DFT results

Task: estimate the r2SCAN+rVV10 result for cubic SrTiO3 [Pm-3m].
Answer: volume 11.8 Å^3/atom
Experiment gives SrTiO3 (Pm-3m) a volume of 11.91 Å³/atom (diffraction).

Q: What does MACE-MPA-0 (machine-learned potential) give for FePt2Ni [P4/mmm] (+2.4% uniaxial strain along [001])?
A: The volume is 13.9 Å^3/atom.

Task: estimate the PBEsol result for LiPdGaCl6 [P-31c].
Answer: volume 19.5 Å^3/atom

Task: estimate the PBE result for hexagonal gallium(III) nitride.
Answer: volume 11.8 Å^3/atom
Experiment gives it a volume of 11.52 Å³/atom (diffraction).

Task: estimate the PBEsol result for rock-salt LaP [Fm-3m].
Answer: volume 26.8 Å^3/atom
Measurements on it find a volume of 27.34 Å³/atom (diffraction).

Task: estimate the LDA result for cubic barium titanium oxide (biaxial ε$_{∥}$ = +1%, (001) plane).
Answer: volume 12.5 Å^3/atom
Measurements on unstrained BaTiO3 (Pm-3m) find a volume of 12.86 Å³/atom (diffraction).

Q: What does PBE give for orthorhombic Ge1 Ni2 Si1 [#26] (biaxial ε$_{∥}$ = -1.5%, (100) plane)?
A: The volume is 12.8 Å^3/atom.

Q: What does PET-MAD-S 1.6 (machine-learned potential) give for tetragonal B12 La1 Pb1 [#123] (biaxial ε$_{∥}$ = -2%, (001) plane)?
A: The volume is 10.1 Å^3/atom.

Q: What does GFN1-xTB (tight binding) give for monoclinic Hf1 S8 Ti3 [#8] (remark: doubtful: it relaxed to a cell whose proportions differ from the given one's by over 8%)?
A: The volume is 20.9 Å^3/atom.

Task: estimate the PBE result for monoclinic As1 B3 Ga3 N5 [#8] (+0.8% uniaxial strain parallel to [100]).
Answer: volume 11.7 Å^3/atom

Task: estimate the PBE result for TaMoN2 [Pmm2].
Answer: volume 10.6 Å^3/atom

Task: estimate the PBE result for tetragonal Al2 Ir1 Pt1 [#123] (biaxial ε$_{∥}$ = +1%, (001) plane).
Answer: volume 14.4 Å^3/atom

Q: What does MACE-MPA-0 (machine-learned potential) give for tetragonal Ga2 In1 P3 [#119] (-3.6% uniaxial strain parallel to [100])?
A: The volume is 22.4 Å^3/atom.

Task: estimate the BLYP result for tetragonal Ba1 Mo1 O8 Sr1 W1 [#82].
Answer: volume 16.9 Å^3/atom

Q: What does PBEsol give for NaLaZr2O6 [Imm2] (+1.2% biaxial strain in the (001) plane)?
A: The volume is 13.5 Å^3/atom.

Q: What does PBEsol give for t-hafnium dioxide (biaxial ε$_{∥}$ = -3.6%, (001) plane)?
A: The volume is 10.2 Å^3/atom.
In experiments on unstrained HfO2 (P21/c), the volume is 11.53 Å³/atom (diffraction).

Task: estimate the PET-OMat-S (machine-learned potential) result for NaLiCu2Te2 [P-3m1].
Answer: volume 21.3 Å^3/atom

Q: What does PBE give for LiCuF2 [P4/mmm]?
A: The volume is 11.1 Å^3/atom.

Q: What does EAM (force field) give for Ti2CoCu [P4/mmm]?
A: The volume is 14.4 Å^3/atom.

Q: What does r²SCAN give for monoclinic Ge5 N8 Si1 [#6] (biaxial ε$_{∥}$ = -0.75%, (001) plane)?
A: The volume is 11.9 Å^3/atom.

Q: What does PET-OMAD-S (machine-learned potential) give for Li2F [P-3m1] (-1.6% uniaxial strain along [11-20])?
A: The volume is 11.5 Å^3/atom.

Task: estimate the MACE-MPA-0 (machine-learned potential) result for Zr2SiPb [Pmn21].
Answer: volume 21.4 Å^3/atom

Q: What does MACE-MPA-0 (machine-learned potential) give for rhombohedral Co4 Ge1 Si3 [#146] (+1.5% uniaxial strain parallel to [0001])?
A: The volume is 11.2 Å^3/atom.

Q: What does rev-vdW-DF2 give for hexagonal Mo1 S2 Ta1 Te2 [#187] (+1.6% uniaxial strain parallel to [0001])?
A: The volume is 21.8 Å^3/atom.

Task: estimate the PBEsol result for hexagonal C2 Nb1 Ta1 [#174].
Answer: volume 11.9 Å^3/atom

Q: What does PET-OMat-S+D3(BJ) (machine-learned potential) give for orthorhombic manganese(II) selenide [#26] (-1% uniaxial strain parallel to [100])?
A: The volume is 24.9 Å^3/atom.
Experimentally, unstrained MnSe (P63mc) has a volume of 24.70 Å³/atom (diffraction).

Q: What does r²SCAN give for CdHgSSe [R3m] (-1.5% uniaxial strain along [0001])?
A: The volume is 27.4 Å^3/atom.

Task: estimate the PBE+D3(BJ) result for monoclinic Hf1 S8 Sn3 [#12] (biaxial ε$_{∥}$ = +0.5%, (100) plane).
Answer: volume 22.6 Å^3/atom

Task: estimate the MACE-MPA-0 (machine-learned potential) result for Mo4GaSe8 [F-43m] (+2.4% biaxial strain in the (110) plane).
Answer: volume 21.6 Å^3/atom
In the lab, unstrained Mo4GaSe8 (F-43m) shows a volume of 20.17 Å³/atom (diffraction).

Task: estimate the PET-OMAD-S (machine-learned potential) result for TiOF2 [P4/mmm] (at 4.5 GPa).
Answer: volume 13.5 Å^3/atom

Q: What does PET-OMAD-S+D3(BJ) (machine-learned potential) give for trigonal Ge4 Si1 Sn3 [#156] (biaxial ε$_{∥}$ = -1.2%, (11-20) plane)?
A: The volume is 25.5 Å^3/atom.

Task: estimate the GFN1-xTB (tight binding) result for orthorhombic As2 Ga3 P1 [#44] (-0.75% uniaxial strain parallel to [001]).
Answer: volume 23.4 Å^3/atom